Formula	Symmetry	System	observed	Method	Result
Na<sub>2</sub>Li<sub>2</sub>PbSb<sub>2</sub>	-	(10-11) film, slab thickness of about 8 Å, indexed in the ordered cell, Li atoms nearest the surface replaced with Cu	-	HSEsol	calculated smallest direct gap 0.854 eV
CdGeO3	C2/c	(001) surface, 5.3 Å film	-	DFT (LDA)	calculated smallest direct gap 1.250 eV
PtSiS	-	(100) film, t ≈ 9 Å, outermost S atoms replaced with O	-	MS-B86bl	calculated smallest direct gap 0.550 eV
trigonal ordered In<sub>0.75</sub>Ga<sub>0.25</sub>As	P3m1	(11-20) surface, 8.4-Å-thick slab	bulk In0.75Ga0.25As (alloy, F-43m): band gap = 0.57 eV (13 K, photoluminescence)	rev-vdW-DF2	calculated smallest direct gap 1.058 eV
tetragonal HfZrSn<sub>2</sub>S<sub>8</sub>	I-4m2	(100) surface, 8.3-Å-thick slab	-	DFT-HSE06	calculated smallest direct gap 1.481 eV
orthorhombic RbSr<sub>2</sub>BiO<sub>5</sub>	Immm	(100) surface, 6.3-Å-thick slab	-	DFT-HSE06	calculated smallest direct gap 2.551 eV
tetragonal thorium nitride chloride	P4/nmm	-	-	DFT-PBEsol	calculated smallest direct gap 2.568 eV
BaPo	Fm-3m	-	-	DFT-HSE06	calculated smallest direct gap 2.568 eV; directional harmonic mean hole mass ⟨1/m<sub>h</sub>*⟩⁻¹ 0.318 m₀
orthorhombic ordered W<sub>0.5</sub>Mo<sub>0.5</sub>S<sub>2</sub>	Cmm2	-	W0.5Mo0.5S2 (alloy, P63/mmc): smallest direct gap = 1.85 eV (photoluminescence)	HSE06+D3(BJ)	calculated smallest direct gap 2.179 eV
tetragonal TlS	I4/mcm	(100) surface, 3.8 Å film	TlS (TlS II, α-NaFeO2 type, R-3m): optical gap = 1.0 eV (298 K, metastable high-pressure phase, measured at ambient pressure; approximate, ±0.1 eV, optical absorption)	DFT-HSE06	calculated smallest direct gap 2.137 eV
PbAl2ZrO6	P-3m1	(10-10) surface, 11.9 Å film	-	DFT-HSE06	calculated smallest direct gap 3.126 eV
ZrSn2PtSe8	C2	sheet, 2 layers	-	BEEF-vdW	calculated smallest direct gap 0.915 eV
monoclinic ordered Sn<sub>0.2</sub>Ge<sub>0.4</sub>Si<sub>0.4</sub>	C2/m	(100) surface, hydrogen-terminated film, 10.1 Å thick	-	HSE03	calculated smallest direct gap 1.202 eV
rhombohedral HgZn<sub>4</sub>STe<sub>4</sub>	R3m	-	-	DFT-HSE06	calculated smallest direct gap 0.701 eV
monoclinic Ca<sub>2</sub>HfPbO<sub>6</sub>	P2<sub>1</sub>/c	(010) surface, 11.6-Å-thick slab	-	DFT-HSE06	calculated smallest direct gap 3.408 eV
RuPS	P21/c	(100) surface, 16.0 Å film	-	HISS+SOC	calculated smallest direct gap 1.263 eV